Simulation summary

- tetragonal ordered Cd₀.₅Hg₀.₅Te (space group P4̄m2, tetragonal): SevenNet-l3i5+D3(BJ) (machine-learned potential) volume 35.0 Å³/atom
- wurtzite CdSe(112̄0) surface, slab thickness = 8.6 Å: BLYP+D3(BJ) electron affinity 4.08 eV; vs observed: CdSe (wurtzite, P63mc): electron affinity = 4.95 eV (300 K)
- CoNiCu (space group Imm2): GGA-PBE volume 11.2 Å³/atom
- tetragonal Cs₂AgF₄: GGA-PBE energy of formation -2.08 eV/atom
- NaYbS2 (space group R-3m): GGA-PBE (remark: 4f levels left out) calculated smallest direct gap 3.270 eV
- Ti2SiGe (space group P2/m), neutral Si-on-Ti antisite, under +1.5% of biaxial strain in the (001) plane (on the ordered crystal's own axes), 24-atom cell, from the pure elements: DFT-LDA (remark: doubtful: it includes the strain energy of another functional's geometry) defect formation energy 1.58 eV
- tetragonal Ta₅As₄(110) surface (space group I4/m, tetragonal), slab thickness = 20.8 Å: GGA-PBEsol density of states within about 0.2 eV of the Fermi level 0.405 states/eV per atom
- 2H-WSSe: GLLB-SC hole mass (harmonic mean over directions) 0.731 m_e
- Ge2SbAlTe5 (space group P3m1), Sn substituting for Al, 1 in 4: rev-vdW-DF2 (remark: doubtful: it includes the strain energy of another functional's geometry) substitution energy 0.48 eV
- monoclinic YCl₃ (space group C2/m, monoclinic), two-dimensional (2D) nanosheet, 1L: DFT-LDA electron affinity 3.69 eV
- L12 ScIn₃(111) surface, slab thickness = 10.3 Å: WC work function 3.94 eV
- hexagonal CoTe(101̄0) surface (space group P6₃/mmc, hexagonal), slab thickness = 6.7 Å: GGA-PBEsol work function 4.67 eV
- cubic Ca₃PI₃ (space group I4₁32, cubic), neutral copper interstitial, calculated in a cell of 28 atoms: r²SCAN (remark: doubtful) net spin moment of the cell 0.300 μB, largest spin moment on one atom 0.013 μB
- orthorhombic tridymite (SiO2) (space group C2221), (110) surface, 4.3 Å film: HSE06@PBE calculated smallest direct gap 7.407 eV; vs observed: bulk SiO2 (P42/mnm): optical gap = 8.75 eV (single crystal, 290 K, optical absorption threshold)
- rhombohedral CdSiH₆ (space group R3̄, rhombohedral), aluminum-for-silicon substitution, 1 of 4 replaced: GGA-PBE (remark: doubtful) density of states within about 0.4 eV of the Fermi level 0.114 states/eV per atom
- rutile GeO₂: DFT-LDA (remark: doubtful: it includes the strain energy of another functional's geometry) energy of formation -2.04 eV/atom; vs observed: formation enthalpy = -580 kJ/mol (tetragonal, 298 K)
- trigonal In₂AlP₃ (space group P3m1, trigonal): vdW-DF-C09 calculated widest gap near the Fermi level 1.145 eV, calculated gap between filled and empty levels 1.145 eV
- tetragonal Sc₂S₂Se(100) surface (space group I4̄m2, tetragonal), slab thickness = 5.7 Å: PET-OMat-S (machine-learned potential) surface energy 0.49 J/m2
- Sn3GeSi2N8 (space group Pm), neutral N vacancy (site 4 of 8), 28-atom cell, from the pure elements: r²SCAN (remark: doubtful: it includes the strain energy of another functional's geometry) defect formation energy 2.14 eV
- hexagonal Ti₁₂BCSi₄ (space group P6̄2m, hexagonal): LAK (remark: doubtful: it includes the strain energy of another functional's geometry) energy of mixing from Ti6BSi2 and Ti6CSi2 in the P-62m structure -3.932 meV/atom
- hcp Ni(0001) surface, slab thickness = 8.0 Å: DFT-LDA surface energy 2.41 J/m2; vs observed: Ni (Fm-3m): mean surface energy = 1.86 J/m² (in ultra high vacuum or helium)
- orthorhombic Sc₂InAl₃N₆ (space group Amm2, orthorhombic), neutral scandium vacancy (site 1 of 2), 24-atom cell, chemical potentials of the pure elements: revTPSS (remark: doubtful: it includes the strain energy of another functional's geometry) defect formation energy 8.86 eV
- dhcp Al (space group P63/mmc), (0001) surface, 7.1 Å film: DFT-LDA density of states within about 0.2 eV of the Fermi level 0.391 states/eV per atom
- monoclinic MoAs₂(100) surface (space group C2/m, monoclinic), slab thickness = 15.8 Å: GGA-PBEsol mean distance to the nearest neighbour 2.541 Å, distance between the film's outermost nuclei 14.07 Å, shortest distance between two atoms 2.445 Å
- rhombohedral KPt₂Se₃ (space group R3̄m, rhombohedral), copper-for-platinum substitution (6-fold site), 1 of 8 replaced: GGA-PBE (remark: doubtful) substitution energy 1.54 eV
- rutile IrO₂(100) surface, slab thickness = 11.4 Å: GGA-PBE calculated band gap 0.00 eV; vs observed: bulk IrO2 (rutile, P42/mnm): band gap = 0 eV (metallic, no gap)
- Pt10Tl2AsP (space group Pmmm): GGA-PBEsol volume 16.2 Å³/atom
- ordered Ta₀.₅Nb₀.₅S₂, two-dimensional (2D) nanosheet: GGA-PBEsol work function 5.21 eV
- hexagonal NbMoN₂ (space group P6̄m2, hexagonal), neutral molybdenum antisite on the niobium site, 36-atom cell, chemical potentials of the pure elements: GGA-PBEsol defect formation energy 1.71 eV
- monoclinic Li2ZrO3 (space group C2/c): GGA-PBEsol calculated widest gap near the Fermi level 3.770 eV, calculated gap between filled and empty levels 3.770 eV; vs observed: smallest direct gap = 5.5 eV (powder, UV-vis diffuse reflectance)
- orthorhombic MgCdZnS₃ (space group C222₁, orthorhombic): HSE06@PBE calculated band gap 3.15 eV
- monoclinic NbWSi₄(100) surface (space group C2/m, monoclinic), slab thickness = 4.0 Å: GGA-PBE surface energy 2.07 J/m2